DFT results

- rhombohedral SnTe (tin monotelluride) [No. 166]: HSEsol calculated band gap Eg 0.00 eV; vs measured: SnTe (NaCl type, Fm-3m): band gap 0.18 eV (at L)
- rhombohedral CrSiTe3 (chromium silicon tritelluride) [No. 148], isolated sheet, layer count 2: HSEsol (remark: doubtful: the step to a band edge, which was taken from another method's bands, may not hold here) calculated band gap Eg 0.93 eV; vs measured: bulk CrSiTe3 (layered rhombohedral R-3): band gap 0.4 eV (single crystal, 300 K, UV-visible absorption)
- In2SeS [R3m]: BLYP+D3 (remark: doubtful: the gap is so narrow that the bands may be crossed or inverted) calculated band gap Eg 0.06 eV
- monoclinic F2 N2 Rb1 Re1 [No. 15]: HSE06@PBE calculated band gap Eg 2.10 eV